Simulation summary

[DFT (PBE)] NiCoGeSi (#31): lattice parameter along the a axis = 3.269 angstrom, cell length b = 5.309 angstrom, c lattice constant = 5.872 angstrom, D_calc = 7.115 g/cm³, mean nearest-neighbour (NN) spacing = 2.310 angstrom, shortest interatomic distance d_min = 2.265 angstrom
[DFT (PBEsol)] SnS (Pnma): lattice parameter along the a axis = 11.12 angstrom, cell length b = 3.991 angstrom, c lattice constant = 4.220 angstrom, D_calc = 5.349 g/cm³, mean nearest-neighbour (NN) spacing = 2.634 angstrom, shortest interatomic distance d_min = 2.634 angstrom; vs measured: a = 11.19, b = 3.98, c = 4.33 Å (295 K, synchrotron powder XRD, on the paper's own axes), density = 5.2 g/cm³ (orthorhombic)
[DFT (r2SCAN)] Ga2HfMoO8 (Cm): lattice parameter along the a axis = 12.59 angstrom, cell length b = 3.825 angstrom, c lattice constant = 6.597 angstrom, D_calc = 5.940 g/cm³, mean nearest-neighbour (NN) spacing = 1.870 angstrom, interaxial angle β in the conventional cell = 107.5 degrees
[DFT (PBEsol)] Mg4S3Te (P3m1): lattice parameter along the a axis = 4.156 angstrom, c lattice constant = 13.31 angstrom, D_calc = 2.678 g/cm³, mean nearest-neighbour (NN) spacing = 2.483 angstrom, shortest interatomic distance d_min = 2.447 angstrom
[DFT (PBE)] Si12ON15 (#1): lattice parameter along the a axis = 5.716 angstrom, cell length b = 7.819 angstrom, c lattice constant = 7.826 angstrom
[DFT (PBEsol)] Ga3AsSb2 (#119), Se incorporated on the As sublattice (Se_As), 20% Se doping: lattice parameter along the a axis = 4.247 angstrom, c lattice constant = 17.86 angstrom, avg. dopant–NN distance (4 neighbors) = 2.616 angstrom, relative variation of the volume per atom = 1.240 %
[DFT (r2SCAN)] Ba5Si3 (#130), Ga incorporated on the Si sublattice (Ga_Si) (next to 1 Si), 1 out of 12: lattice parameter along the a axis = 8.524 angstrom, c lattice constant = 16.58 angstrom, average distance from the dopant atom to the nearest neighboring atom = 2.489 angstrom, relative variation of the volume per atom = 0.237 %
[DFT (PBEsol)] In2ScYN4 (#47), Hf incorporated on the Y sublattice (Hf_Y), 1 out of 4: lattice parameter along the a axis = 3.278 angstrom, cell length b = 4.703 angstrom, c lattice constant = 6.548 angstrom, avg. dopant–NN distance (6 neighbors) = 2.253 angstrom, relative variation of the volume per atom = -0.790 %
[DFT (PBEsol)] In3GaTe2Se2 (C2): lattice parameter along the a axis = 10.53 angstrom, cell length b = 8.158 angstrom, c lattice constant = 6.674 angstrom, D_calc = 6.190 g/cm³, mean nearest-neighbour (NN) spacing = 2.733 angstrom, interaxial angle β in the conventional cell = 129.3 degrees
[DFT (PBE)] zinc-blende CdTe (F-43m), Ga substituting for Cd, 1 in 16: lattice parameter along the a axis = 6.599 angstrom, avg. dopant–NN distance (4 neighbors) = 2.822 angstrom, relative variation of the volume per atom = 0.160 %
[DFT (PBEsol)] MoW (#11): lattice parameter along the a axis = 2.721 angstrom, cell length b = 4.454 angstrom, c lattice constant = 5.210 angstrom, D_calc = 14.95 g/cm³, mean nearest-neighbour (NN) spacing = 2.717 angstrom, interaxial angle β in the conventional cell = 100.0 degrees
[DFT (PBE)] GaAuMg2Li4 (#160): lattice parameter along the a axis = 4.597 angstrom, c lattice constant = 22.61 angstrom, D_calc = 4.131 g/cm³, mean nearest-neighbour (NN) spacing = 2.800 angstrom, shortest interatomic distance d_min = 2.789 angstrom